Calculated properties

crystal & symmetry & method & remark & result & experimental value \\
\hline
Sr3GeO & Pnma & Boltzmann equation in r2SCAN+rVV10 & - & share of the lattice thermal conductivity that is tunnelling between modes at 300 K by the Boltzmann equation in r2SCAN 15.44 %; ratio of the lattice thermal conductivity in r2SCAN with dispersion forces at 300 K in the best direction to that in the worst 1.1; lattice thermal conductivity in r2SCAN with dispersion forces at 300 K in the worst direction 1.95 W/(m K); mean width of the phonons, as a share of their frequency, in r2SCAN with dispersion forces at 300 K 2.7 %; mean lattice thermal conductivity at 300 K by the Boltzmann equation in r2SCAN 1.99 W/(m K) & - \\
kesterite copper magnesium tin selenide & - & Boltzmann equation in r2SCAN & - & share of the lattice thermal conductivity that is tunnelling between modes at 300 K by the Boltzmann equation in r2SCAN 2.05 %; ratio of the best direction's lattice thermal conductivity to the worst's at 300 K by the Boltzmann equation in r2SCAN 1.05; lattice thermal conductivity in its worst direction at 300 K by the Boltzmann equation in r2SCAN 4.47 W/(m K); mean width of the phonons, as a share of their frequency, in r2SCAN at 300 K 2.3 %; mean lattice thermal conductivity at 300 K by the Boltzmann equation in r2SCAN 4.55 W/(m K) & - \\
Mg2SiO4 & Fd-3m & Boltzmann equation in r2SCAN & - & share of the lattice thermal conductivity that is tunnelling between modes at 300 K by the Boltzmann equation in r2SCAN 1.95 %; ratio of the best direction's lattice thermal conductivity to the worst's at 300 K by the Boltzmann equation in r2SCAN 1.00; lattice thermal conductivity in its worst direction at 300 K by the Boltzmann equation in r2SCAN 33.37 W/(m K); mean width of the phonons, as a share of their frequency, at 300 K by the Boltzmann equation in r2SCAN 0.79 %; mean lattice thermal conductivity at 300 K by the Boltzmann equation in r2SCAN 33.37 W/(m K) & Mg2SiO4 (forsterite, Pnma): thermal conductivity 5.15 W/(m K) (295 K) \\
monoclinic As2Se3 & P21/c & Boltzmann equation in r2SCAN+rVV10 & - & share of the lattice thermal conductivity that is tunnelling between modes at 300 K by the Boltzmann equation in r2SCAN 4.00 %; ratio of the lattice thermal conductivity in r2SCAN with dispersion forces at 300 K in the best direction to that in the worst 4.8; lattice thermal conductivity in its worst direction at 300 K by the Boltzmann equation in r2SCAN 0.69 W/(m K); mean width of the phonons, as a share of their frequency, in r2SCAN with dispersion forces at 300 K 1.2 %; mean lattice thermal conductivity at 300 K by the Boltzmann equation in r2SCAN 1.90 W/(m K) & As2Se3 (amorphous): thermal conductivity 0.24 W/(m K) \\
Si2TeS3 & P21/c & Boltzmann equation in r2SCAN+rVV10 & - & share of the lattice thermal conductivity that is tunnelling between modes at 300 K by the Boltzmann equation in r2SCAN 5.63 %; ratio of the best direction's lattice thermal conductivity to the worst's at 300 K by the Boltzmann equation in r2SCAN 12.48; lattice thermal conductivity in its worst direction at 300 K by the Boltzmann equation in r2SCAN 0.36 W/(m K); mean width of the phonons, as a share of their frequency, at 300 K by the Boltzmann equation in r2SCAN 1.11 %; mean lattice thermal conductivity in r2SCAN with dispersion forces at 300 K 2.3 W/(m K) & - \\
La3Au3BiSb3 & C2 & Boltzmann equation in r2SCAN & - & share of the lattice thermal conductivity that is tunnelling between modes at 300 K by the Boltzmann equation in r2SCAN 9.07 %; ratio of the best direction's lattice thermal conductivity to the worst's at 300 K by the Boltzmann equation in r2SCAN 1.03; lattice thermal conductivity in its worst direction at 300 K by the Boltzmann equation in r2SCAN 1.47 W/(m K); mean width of the phonons, as a share of their frequency, at 300 K by the Boltzmann equation in r2SCAN 1.60 %; mean lattice thermal conductivity at 300 K by the Boltzmann equation in r2SCAN 1.49 W/(m K) & - \\
SnGe2O6 & P321 & Boltzmann equation in r2SCAN & - & share of the lattice thermal conductivity that is tunnelling between modes at 300 K by the Boltzmann equation in r2SCAN 2.92 %; ratio of the best direction's lattice thermal conductivity to the worst's at 300 K by the Boltzmann equation in r2SCAN 1.07; lattice thermal conductivity in r2SCAN at 300 K in the worst direction 18.0 W/(m K); mean width of the phonons, as a share of their frequency, at 300 K by the Boltzmann equation in r2SCAN 0.88 %; mean lattice thermal conductivity at 300 K by the Boltzmann equation in r2SCAN 18.42 W/(m K) & - \\
SrIn2P2 & P63/mmc & Boltzmann equation in r2SCAN+rVV10 & - & share of the lattice thermal conductivity that is tunnelling between modes at 300 K by the Boltzmann equation in r2SCAN 1.05 %; ratio of the best direction's lattice thermal conductivity to the worst's at 300 K by the Boltzmann equation in r2SCAN 1.53; lattice thermal conductivity in its worst direction at 300 K by the Boltzmann equation in r2SCAN 5.77 W/(m K); mean width of the phonons, as a share of their frequency, at 300 K by the Boltzmann equation in r2SCAN 1.25 %; mean lattice thermal conductivity in r2SCAN with dispersion forces at 300 K 7.8 W/(m K) & - \\
molybdenum(IV) telluride (MoTe2) & P63/mmc & Boltzmann equation in r2SCAN+rVV10 & relaxed again to a volume 12% larger than its try's & share of the lattice thermal conductivity that is tunnelling between modes at 300 K by the Boltzmann equation in r2SCAN 0.13 %; ratio of the best direction's lattice thermal conductivity to the worst's at 300 K by the Boltzmann equation in r2SCAN 10.80; lattice thermal conductivity in its worst direction at 300 K by the Boltzmann equation in r2SCAN 2.42 W/(m K); mean width of the phonons, as a share of their frequency, at 300 K by the Boltzmann equation in r2SCAN 0.39 %; mean lattice thermal conductivity at 300 K by the Boltzmann equation in r2SCAN 18.25 W/(m K) & thermal conductivity 19 W/(m K) (single crystal, in the basal plane, 300 K, beam-offset TDTR) \\
indium tellurate (In2TeO6) & P312 & Boltzmann equation in r2SCAN & - & share of the lattice thermal conductivity that is tunnelling between modes at 300 K by the Boltzmann equation in r2SCAN 1.71 %; ratio of the best direction's lattice thermal conductivity to the worst's at 300 K by the Boltzmann equation in r2SCAN 1.08; lattice thermal conductivity in its worst direction at 300 K by the Boltzmann equation in r2SCAN 10.43 W/(m K); mean width of the phonons, as a share of their frequency, at 300 K by the Boltzmann equation in r2SCAN 1.10 %; mean lattice thermal conductivity in r2SCAN at 300 K 11.0 W/(m K) & - \\
Bi3Al5O12 & Ia-3d & Boltzmann equation in r2SCAN & - & share of the lattice thermal conductivity that is tunnelling between modes at 300 K by the Boltzmann equation in r2SCAN 50.23 %; ratio of the best direction's lattice thermal conductivity to the worst's at 300 K by the Boltzmann equation in r2SCAN 1.00; lattice thermal conductivity in its worst direction at 300 K by the Boltzmann equation in r2SCAN 2.19 W/(m K); mean width of the phonons, as a share of their frequency, at 300 K by the Boltzmann equation in r2SCAN 3.60 %; mean lattice thermal conductivity in r2SCAN at 300 K 2.2 W/(m K) & - \\
La3Ga2AlCr2O12 & I-42d & Boltzmann equation in r2SCAN & - & share of the lattice thermal conductivity that is tunnelling between modes at 300 K by the Boltzmann equation in r2SCAN 9.30 %; mean width of the phonons, as a share of their frequency, at 300 K by the Boltzmann equation in r2SCAN 1.22 % & - \\